Within PBE0, marcasite-type RuP2 (space group Pnnm) (on the r2SCAN structure) is found to have a calculated least direct gap of 2.47 eV. Within rVV10, monoclinic GdCd4O(BO3)3 (space group Cm) is found to have a calculated least direct gap of 1.93 eV. trigonal ZrSeS (space group P3m1) (on the r2SCAN+rVV10 structure) was studied in HISS, where its calculated least direct gap equals 2.48 eV. Within PBE0, pyrite-type NiS2 (space group Pa-3) (on the r2SCAN structure) is found to have a calculated least direct gap of 3.24 eV. BaCuSF (space group P4/nmm) was studied in HSEsol, where its calculated least direct gap equals 2.68 eV. Experiment gives it a band gap of 3.2 eV (298 K, bulk sample, undoped). diamond-cubic Ge (space group Fd-3m) (on the r2SCAN structure) was studied in G0W0@r2SCAN, where its calculated least direct gap equals 0.77 eV. Within PBE0, Rb2Zn3(SeO3)4 (space group P21/c) (on the r2SCAN structure) is found to have a calculated least direct gap of 6.43 eV. Within G0W0@PBE, orthorhombic Tl3PS4 (space group Pnma) (on the r2SCAN+rVV10 structure) is found to have a calculated least direct gap of 2.92 eV. When Tl3PS4 (Pnma) is measured, the band gap is 2.0 eV (from S K emission and absorption edges, error 0.2 eV, X-ray emission and absorption). rock salt YN (on the r2SCAN structure) was studied in G0W0@r2SCAN, plus r2SCAN's shift by spin-orbit coupling, where its calculated least direct gap equals 1.52 eV. In experiments on YN (Fm-3m), the smallest direct gap is 1.45 eV (powder, optical absorption edge). Within vdW-DF3-opt2, tetragonal SrMoO4 is found to have a calculated least direct gap of 3.65 eV. orthorhombic Ba2SmInTe5 (space group Cmc21) (on the r2SCAN+rVV10 structure) was studied in G0W0@HSE06 (remark: 4f levels left out), where its calculated least direct gap equals 1.83 eV. Li2ZnSnSe4 (space group Pc) was studied in r2SCANh, where its calculated least direct gap equals 2.67 eV. When it is measured, the band gap is 2.0 eV (monoclinic). YAG (Y3Al5O12) (space group Ia-3d) (on the r2SCAN structure) was studied in DD-r2SCANH with spin-orbit coupling, where its calculated least direct gap equals 7.77 eV. In the lab, Y3Al5O12 (Ia-3d) shows an optical gap of 6.2 eV (garnet, approximate, ultraviolet absorption). Within AM05, Zn2In2S5 (space group R3m) is found to have a calculated least direct gap of 0.09 eV. Measurements on it find a band gap of 2.62 eV (IIIa, 300 K, direct, E perpendicular to c, reflection). RbBiGeS4 (space group P21/c) was studied in LDA, where its calculated least direct gap equals 1.67 eV. rhombohedral ScCl3 (space group R-3) was studied in PBEsol, where its calculated least direct gap equals 3.90 eV. monoclinic KOH (space group P21/c) was studied in revTPSS, where its calculated least direct gap equals 4.07 eV. Within G0W0@r2SCAN, tetragonal BiOBr (space group P4/nmm) (on the r2SCAN+rVV10 structure) is found to have a calculated least direct gap of 3.93 eV. In the lab, it shows a smallest direct gap of 3.0 eV (293 K, optical absorption). sulvanite Cu3NbSe4 (space group P-43m) (on the r2SCAN structure) was studied in HSE06, where its calculated least direct gap equals 2.74 eV. As measured, it has a smallest direct gap of 2.45 eV (powder, optical absorption). wulfenite (PbMoO4) (space group I41/a) (on the r2SCAN structure) was studied in G0W0@PBE, where its calculated least direct gap equals 4.40 eV. monoclinic CsBa2SnS4Cl (space group P21/c) (on the r2SCAN+rVV10 structure) was studied in CAM-B3LYP, where its calculated least direct gap equals 6.56 eV. Ni3TeO6 (space group R3) (on the r2SCAN+U structure) was studied in G0W0@r2SCAN, where its calculated least direct gap equals 2.82 eV. As measured, it has an optical gap of 2.6 eV (roughly, the onset of strong interband transitions, at 4.2 and 300 K, from optical transmittance, on a single crystal). Within HSE06, beta-K3AlF6 is found to have a calculated least direct gap of 8.70 eV. vysotskite (PdS) (space group P42/m) was studied in HSE06+D3, where its calculated least direct gap equals 1.14 eV. Experimentally, it has a band gap of 1.6 eV (approximate, n-type). Within PBE0, hexagonal Ba3ZnSb2O9 (space group P63/mmc) is found to have a calculated least direct gap of 4.95 eV. orthorhombic Ca2CuO3 (space group Immm) was studied in HSE06, where its calculated least direct gap equals 3.69 eV. tetragonal Zn3P2S8 (space group P-4n2) (on the r2SCAN structure) was studied in B3LYP, where its calculated least direct gap equals 3.88 eV. As measured, it has a band gap of 3.12 eV (optical). orthorhombic SrTa2O6 (space group Pnma) (on the r2SCAN structure) was studied in G0W0@r2SCAN, where its calculated least direct gap equals 5.30 eV. Experimentally, it has a band gap of 4.4 eV (orthorhombic). monoclinic K3Ta2AsS11 (space group Cc) was studied in HSEsol, where its calculated least direct gap equals 2.81 eV. Experimentally, it has an optical gap of 2.21 eV (powder, electronic absorption spectroscopy). Within HLE17, Cu2ZnSnSe4 (space group I-42m) (on the r2SCAN structure) is found to have a calculated least direct gap of 0.08 eV. Measurements on Cu2ZnSnSe4 (tetragonal, I-4) find a band gap of 1.0 eV. CdI2-type GeI2 (space group P-3m1) was studied in LDA, where its calculated least direct gap equals 1.73 eV. As measured, GeI2 (P-3m1) has a band gap of 2.59 eV (optical measurement). Within PBE0, rock-salt CsF (space group Fm-3m) is found to have a calculated least direct gap of 8.30 eV.